tetragonal PbTiO$_3$, -2% biaxial strain in the (001) plane / DFT-PBEsol (remark: doubtful; without LO-TO splitting) / highest zone-center phonon frequency: 719 cm⁻¹ [measured: unstrained PbTiO3 (tetragonal, P4mm): highest zone-centre phonon = 794 cm⁻¹ (single crystal, A1(LO3) mode, Raman)]
Ti$_6$IrAu in Pm$\bar{3}$, no. 200, -1.5% uniaxial strain along [001] / DFT-PBEsol / density of states within about 0.2 eV of the Fermi level: 1.212 states/eV per atom / energy relative to the unstrained cell: 2.335 meV/atom / uniaxial stress, positive in tension: -2.768 GPa
ordered Hf$_{0.75}$Zr$_{0.25}$O$_2$ in Amm2, no. 38, +0.75% biaxial strain in the (001) plane / DFT-PBE / energy relative to the unstrained cell: 1.984 meV/atom / mean in-plane stress, positive in tension: 4.086 GPa
Ag$_3$Cu$_3$Pb$_2$ in Pmm2, no. 25, on the lattice of Ag3Cu3Sn2 / DFT (LDA) / mean distance to the nearest neighbour: 2.646 Å / mean distance from the Pb site to its 12 nearest neighbours: 2.838 Å
In4GeO8 in C2/m / DFT (r2SCAN) / mean electron effective mass: 0.23 electron masses
Pb$_6$SSe$_2$Te$_3$ in C2/m, no. 12 / DFT-PBE (remark: doubtful) / hole mass (harmonic mean over directions): 0.134 m_e
TaTi5C4Si2 in P-3m1, +4.5% shear strain between [1-100] and [11-20] / DFT (LDA) / mean distance to the nearest neighbour: 2.168 Å / shortest distance from Ta to its first shell of neighbours: 2.179 Å / longest distance from Ta to its first shell of neighbours: 2.213 Å
inverse perovskite Ba3PbO in Pm-3m / vdW-DF-cx / volume: 32.2 Å³ per atom [measured: volume = 32.54 Å³/atom (diffraction)]
KPbCl3 in Pm-3m / DFT (r2SCAN) / elastic constant C44: 3.56 GPa / Poisson's ratio (Hill average): 0.338 / longitudinal speed of sound in a polycrystal: 3.351 km/s / transverse speed of sound in a polycrystal: 1.658 km/s / elastic Debye temperature: 167.8 K
BaSrHfGeO$_6$ in F$\bar{4}$3m, no. 216 / DFT-PBEsol / bulk modulus: 180 GPa
In2Al3P2As3 in Imm2 / PET-MAD-S 1.6 (machine-learned potential) / elastic Debye temperature: 337.0 K
AuAgSn in R3m / PET-OMAD-S (machine-learned potential) / lowest optical phonon at the zone centre (negative if imaginary): 66.39 cm⁻¹